At the vdW-DF-C09 level, ordered Zn₂AsI₀.₅Br₀.₅ (No. 82) shows a mean atomic volume of 26.4 Å^3/atom. At the DFT-HSE06 level, Al5 As1 N2 P2 (No. 160) (uniaxial [1-100] strain of -2%) shows a mean atomic volume of 16.4 Å^3/atom. According to HSE06+D3(BJ), In4Bi3SbS4 (P1) (remark: doubtful: it relaxed to a cell whose proportions differ from the given one's by over 8%) has a mean atomic volume of 27.3 Å^3/atom. According to DFT-PBEsol, C1 Mn2 (No. 140) has a mean atomic volume of 8.3 Å^3/atom. According to DFT (LDA), As2 Ca1 Ge1 (No. 122) has a mean atomic volume of 24.1 Å^3/atom. At the DFT-PBEsol level, niobium monoxide (No. 221) shows a mean atomic volume of 12.3 Å^3/atom. Experiment gives NbO (Pm-3m) a volume of 12.44 Å³/atom (diffraction). According to DFT-PBEsol, ordered Sc₀.₅In₀.₂₅Ga₀.₂₅N (No. 65) has a mean atomic volume of 11.2 Å^3/atom. At the DFT-PBEsol level, HfSc3Ni2 (Fmm2) shows a mean atomic volume of 18.1 Å^3/atom. According to optB86b-vdW, Ca2 Pt3 Zn1 (No. 166) has a mean atomic volume of 18.4 Å^3/atom. At the DFT-HSE06 level, Lu1 O4 W1 (No. 13) (+2.4% equibiaxial strain in (010)) shows a mean atomic volume of 12.1 Å^3/atom. According to DFT (LDA), ordered ZnS₀.₅Te₀.₅ (No. 156) has a mean atomic volume of 23.2 Å^3/atom. At the DFT-r2SCAN level, B1 Li1 Pt2 (No. 164) shows a mean atomic volume of 13.6 Å^3/atom. According to HSE12s, CaRh2TlSi (I4mm) (at 5 GPa) has a mean atomic volume of 18.4 Å^3/atom. According to DFT-HSE06, Hf5 Hg1 (No. 123) has a mean atomic volume of 22.3 Å^3/atom. According to DFT-PBEsol, Cu2 Mn1 S3 Si1 Te1 (No. 8) (remark: not the ground state) has a mean atomic volume of 19.6 Å^3/atom. At the B1WC level, Se2 Sn1 Te2 Zn2 (No. 3) (6 GPa) shows a mean atomic volume of 24.7 Å^3/atom.